{"formula": "CoCuAl2", "sg": "I4/mmm", "case": "+2% [110] uniaxial strain", "xc": "LAK", "electronic DOS in a window of about ±0.2 eV centered on the Fermi energy [states/eV per atom]": 0.476}
{"formula": "Pb4SnSe5", "sg": "R-3m", "case": "under 3 GPa", "xc": "HSE06 hybrid DFT", "volume per atom [Å³/atom]": 27.4}
{"formula": "SrLa2TiO6", "sg": "R-3", "xc": "RS-DDH", "calculated lowest direct band-gap energy E_dir [eV]": 5.307}
{"formula": "Ca2AgHgAs2", "sg": "P-6m2", "case": "fixed Ca2AgAuAs2 cell", "xc": "r2SCAN meta-GGA", "avg. NN distance rNN [angstrom]": 2.770, "average of the 3 shortest interatomic distances from the Hg site [angstrom]": 2.559}
{"formula": "BaFeMnP2", "sg": "I-4m2", "xc": "r2SCAN meta-GGA", "remark": "doubtful: this method may have relaxed the cell to another structure than the given one", "volume per atom [Å³/atom]": 20.3}
{"formula": "C6H12N2PdS4", "sg": "P-1", "case": "under 4.5 GPa", "xc": "rVV10", "volume per atom [Å³/atom]": 9.3}
{"formula": "Cu3Au-type Ni3Sn", "case": "-1% (001) biaxial strain", "xc": "DFT (PBEsol)", "remark": "doubtful: the average over energy may be far from the value at the Fermi level itself, and can even change the other way", "electronic DOS in a window of about ±0.2 eV centered on the Fermi energy [states/eV per atom]": 0.684}
{"formula": "ordered In0.25Al0.75P0.5Sb0.25As0.25", "sg": "Cm", "case": "+1% (100) biaxial strain", "xc": "HSE06 hybrid DFT", "lattice parameter a [angstrom]": 13.46, "b-axis lattice constant [angstrom]": 4.139, "lattice constant c [angstrom]": 7.189, "volumetric mass density [g/cm^3]": 3.827, "avg. NN distance rNN [angstrom]": 2.441, "shortest As–X distance (X in the first shell) [angstrom]": 2.459}
{"formula": "SrPtSn", "sg": "P213", "case": "on the lattice of SrPtGe", "xc": "r2SCAN meta-GGA", "calculated band gap Eg [eV]": 0.00}
{"formula": "Rb2Li2ZrTe4", "sg": "C222", "xc": "r2SCAN meta-GGA", "volume per atom [Å³/atom]": 36.5}
{"formula": "C16H4Cl4N4", "sg": "P-1", "case": "under 2 GPa", "xc": "r2SCAN+D3(BJ)-ATM", "volume per atom [Å³/atom]": 11.3, "experiment": "C16H4Cl4N4 (P-1) at ambient pressure: volume 12.89 Å³/atom (296 K, diffraction)"}
{"formula": "VFeCoGa", "sg": "P4222", "xc": "r2SCAN meta-GGA", "remark": "doubtful: the cells may be in different spin or electronic states, so their differences needn't come from the stated change", "electronic DOS in a window of about ±0.4 eV centered on the Fermi energy [states/eV per atom]": 0.727, "spin polarization near the Fermi level [%]": -7.24, "largest on-site spin moment [Bohr magnetons]": 2.121, "total energy with respect to the F-43m-ordered phase [meV atom⁻¹]": -8.682}
{"formula": "Sr2NiO3F", "sg": "P4/nmm", "xc": "DFT (PBEsol)", "bulk elastic modulus [GPa]": 114}
{"formula": "MoCu5", "sg": "Cmmm", "xc": "r2SCAN meta-GGA", "electronic DOS in a window of about ±0.2 eV centered on the Fermi energy [states/eV per atom]": 0.498}
{"formula": "CdGeS2", "sg": "P4/mmm", "xc": "r2SCAN meta-GGA", "bulk elastic modulus [GPa]": 76}
{"formula": "ZrAs2O6F2", "sg": "P-3m1", "case": "+1.2% [0001] uniaxial strain", "xc": "rev-vdW-DF2", "E(ε) − E(0) [meV atom⁻¹]": -0.178, "uniaxial tensile stress (negative in compression) [GPa]": 0.104}
{"formula": "Ca4N2HBr", "sg": "R-3m", "case": "fixed Sr4N2HBr cell", "xc": "TASK", "calculated lowest direct band-gap energy E_dir [eV]": 3.784}
{"formula": "L10 PtFe", "sg": "P4/mmm", "xc": "GAM", "remark": "not the ground state", "volume per atom [Å³/atom]": 14.4, "experiment": "volume 13.70 Å³/atom (diffraction)"}
{"formula": "Li3Sn", "sg": "Fm-3m", "xc": "OFR2", "formation energy [eV atom⁻¹]": -0.40}
{"formula": "CeTeF", "sg": "P63/mmc", "xc": "SevenNet-l3i5 (machine-learned potential)", "bulk elastic modulus [GPa]": 51}
{"formula": "ordered Ti0.5Zr0.5WC2", "sg": "P2/m", "xc": "AM05", "electronic DOS in a window of about ±0.2 eV centered on the Fermi energy [states/eV per atom]": 0.306}
{"formula": "Sc2Si4O11", "sg": "P-1", "xc": "rev-vdW-DF2", "formation energy [eV atom⁻¹]": -3.06}
{"formula": "Pd2CuIn", "sg": "P4/mmm", "case": "+2% biaxial strain in the (110) plane", "xc": "TM", "electronic DOS in a window of about ±0.2 eV centered on the Fermi energy [states/eV per atom]": 0.232, "avg. Fermi velocity vF [10⁵ m/s]": 5.777}
{"formula": "ordered Ga0.8Al0.2P", "sg": "I-4m2", "case": "under 6 GPa", "xc": "HSE06 hybrid DFT", "calculated band gap Eg [eV]": 2.16}
{"formula": "Mg2AsBiO6", "sg": "R3", "xc": "DFT-LDA", "harmonic mean of the directional hole effective masses [m0]": 2.512}
{"formula": "Fe2PdNi6", "sg": "C2/m", "xc": "HSE06 hybrid DFT", "net magnetic moment μ [μB/atom]": 1.27}
{"formula": "TiHf2VO8", "sg": "C222", "case": "+2% (100) biaxial strain", "xc": "HSE06 hybrid DFT", "net magnetic moment μ [μB/atom]": 0.08}
{"formula": "V4AuAlSi2", "sg": "P-6m2", "xc": "HSE06 hybrid DFT", "lowest q = 0 optical phonon frequency ν_opt (minus sign if imaginary) [cm-1]": 90.22}
{"formula": "Ni5SnAs2", "sg": "Immm", "xc": "DFT (PBEsol)", "formation energy [eV atom⁻¹]": -0.29}
{"formula": "Y2Ag2ZrSnS8", "sg": "C2/m", "xc": "HSE06 hybrid DFT", "calculated lowest direct band-gap energy E_dir [eV]": 0.900}
{"formula": "Y2CuZn4Ga3", "sg": "P-4m2", "case": "+2% biaxial strain in the (100) plane, other dimensions held", "xc": "r2SCAN+SOC", "electronic DOS in a window of about ±0.2 eV centered on the Fermi energy [states/eV per atom]": 0.332, "E(ε) − E(0) [meV atom⁻¹]": 9.244, "mean biaxial stress (tension positive) [GPa]": 3.983}
{"formula": "Ti3Co2NiSi3", "sg": "Cm", "case": "+1.5% (001) biaxial strain", "xc": "r2SCAN meta-GGA", "d_max from Co to its first coordination shell [angstrom]": 2.547, "lattice strain perpendicular to the (001) planes [%]": -2.006}